Computed values

When Sr2IrO4 (I41/acd) is measured, the volume is 13.89 Å³/atom (diffraction). According to PET-MAD-S 1.6 (machine-learned potential), distrontium iridium tetroxide [I4/mmm, no. 139] has a volume of 13.8 Å³/atom. According to PBEsol, Sn2GeSiO8 [Cmmm, no. 65] (-2% uniaxial strain along [010]) has a volume of 10.2 Å³/atom. Experimentally, Cu (Fm-3m) has a volume of 11.58 Å³/atom (diffraction). According to PBE, hcp copper has a volume of 12.1 Å³/atom. At the PBEsol level, In3As2Sb [I-4m2, no. 119] shows a volume of 30.3 Å³/atom. According to r2SCAN, 2H-AuAlO2 [P6_3/mmc, no. 194] has a volume of 11.1 Å³/atom. According to PBE+rVV10L, InGaTe2 [I222] (at 4 GPa) has a volume of 26.5 Å³/atom. According to PET-OMat-S (machine-learned potential), ordered Mg0.5Zn0.5O [P3m1, no. 156] (-0.8% uniaxial strain along [0001]) has a volume of 12.3 Å³/atom. According to PET-OMat-S (machine-learned potential), Pt7Si4 [Imm2, no. 44] (+1% biaxial strain in the (100) plane) has a volume of 15.1 Å³/atom.